With PBE+U, we obtain for V4PbO8 (C2/m) a formation energy of -2.30 eV/atom.
Calculations on anatase-type ZrO2 with GGA-PBE yield a volume of 14.6 Å³/atom. Measurements on ZrO2 (P21/c) find a volume of 11.74 Å³/atom (diffraction).
Calculations on spinel FeCr2S4 (Fd-3m, no. 227) with r²SCAN yield a formation energy of -0.95 eV/atom. In experiments on it, the formation enthalpy is -566.8 kJ/mol (daubreelite, 298.15 K).
Calculations on In (Im-3m, no. 229) (1 GPa) with vdW-DF2 yield a calculated band gap of 0.00 eV. Experiment gives In (I4/mmm) at ambient pressure a band gap of 0 eV (a metal, no gap).
With GGA-PBEsol, we obtain for a sheet of PtPdS4 (-3% biaxial strain in its plane) an energy relative to the unstrained cell of 21.34 meV/atom and a mean in-plane stress, positive in tension of -3.242 N/m.
Calculations on LiCaAlF6 (LiCAF) (-1% biaxial strain parallel to (0001)) with GGA-PBE yield a strain normal to the (0001) plane of 0.936 %.
Calculations on EuSr2AlBi3 (Cmce, no. 64) with PBE+U yield a volume of 36.8 Å³/atom.
With r²SCAN, we obtain for GeSi3O8 (C2) (+1.6% uniaxial strain along [010]) a hole mass (harmonic mean over directions) of 2.402 m_e, an energy relative to the unstrained cell of 0.316 meV/atom and a uniaxial stress, positive in tension of 0.792 GPa.
With GGA-PBE, we obtain for Sc4IrPtGa2 (R-3m) (-1.6% biaxial strain in the (0001) plane) a density of states within about 0.2 eV of the Fermi level of 0.492 states/eV per atom.
With PET-OMat-S (machine-learned potential), we obtain for In2GaAs3 (P3m1, no. 156) (at the lattice parameters of In2GaP3) a bulk modulus of 87 GPa.
With MACE-MPA-0 (machine-learned potential), we obtain for ordered Hf0.875Zr0.125N (P-6m2, no. 187) (+2% biaxial strain parallel to (10-10)) an energy relative to the unstrained cell of 15.07 meV/atom and a mean in-plane stress, positive in tension of 9.865 GPa.
Calculations on Si2GeN4 (P1, no. 1) (-0.5% axial strain in the [010] direction) with HSE06@PBE yield a calculated smallest direct gap of 5.343 eV.